Simulation summary

## AgCu7O4 [P2/m]
MACE-MPA-0+D3(BJ) (machine-learned potential) results
formation energy: -0.38 eV atom⁻¹

## Mn2PI [R-3m]
GGA-PBEsol results
remark: doubtful: it includes the strain energy of another functional's geometry
formation energy: -0.15 eV atom⁻¹

## CuSe [P6_3mc]
GGA-PBE results
formation energy: -0.11 eV atom⁻¹
expt.: CuSe (α, P63/mmc): formation enthalpy = -39.5 kJ/mol, or -0.205 eV/atom (298.15 K, direct synthesis calorimetry)

## HfZrSi2O8 [Pm]
GGA-PBE results
formation energy: -2.86 eV atom⁻¹

## InGaNAs [R3m]
LAK results
remark: doubtful: it includes the strain energy of another functional's geometry
formation energy: -0.26 eV atom⁻¹

## Cd2HgF6 [C2/c]
SevenNet-0+D3(BJ) (machine-learned potential) results
formation energy: -1.92 eV atom⁻¹

## W2SeTe3 [P3m1]
rev-vdW-DF2 results
formation energy: -0.08 eV atom⁻¹

## zinc-blende CdS [F-43m]
MACE-MPA-0 (machine-learned potential) results
remark: doubtful: it includes the strain energy of another functional's geometry
formation energy: -0.64 eV atom⁻¹
expt.: formation enthalpy = -147.6 kJ/mol, or -0.7651 eV/atom (powder, 298 K, oxide melt drop solution calorimetry)

## AgAuBr2 [R-3m]
r²SCAN results
formation energy: -0.21 eV atom⁻¹

## TaAlF5 [Immm]
PET-MAD-S 1.6 (machine-learned potential) results
remark: doubtful: it includes the strain energy of another functional's geometry
formation energy: -2.75 eV atom⁻¹

## Cu3MnF6 [R-3]
PBE+U results
formation energy: -1.89 eV atom⁻¹

## Cu2AuSn [Fm-3m]
GGA-PBEsol results
formation energy: -0.01 eV atom⁻¹